DFT results

rhombohedral RbSmO2 (No. 166) by r2SCAN+rVV10 → volume 18 Å³ per atom [experiment: volume = 18.23 Å³/atom (diffraction)]
hexagonal Sc2ZrO4S (No. 194) by PBE → volume 13 Å³ per atom
tetragonal LaPdZn4Ga2 (No. 123) by r2SCAN → volume 19 Å³ per atom
NH5P2 (C2/c) by r2SCAN+D4 → density 1.43 g/cm³
orthorhombic CuZnTaSe4 (No. 23) by vdW-DF-cx → density 5.99 g/cm³, energy above competing phases 100 meV/atom
alpha-SrCr2O4 by r2SCAN → calculated band gap 2.7 eV
CoGa2 (P4/mmm) by r2SCAN → largest atomic moment 0.07 μB, magnetisation 0.02 T, size of the spin polarisation at Fermi level 4 %, lead of parallel spins over the best other order 0.0 meV per magnetic atom
orthorhombic Y12Fe2Cu2Ag3 (No. 71) by r2SCAN → formation energy -0.1 eV per atom
AcBr3 (P63/m) by r2SCAN+rVV10 → formation energy -2.4 eV per atom
tetragonal Ni4BeB (No. 124) by r2SCAN → bulk modulus 230 GPa
monoclinic KBiO2 (No. 13) by r2SCAN → volume 19 Å³ per atom [experiment: KBiO2 (C2/c): volume = 18.92 Å³/atom (diffraction)]
tetragonal UAsTe (No. 129) by r2SCAN+rVV10 → bulk modulus 74 GPa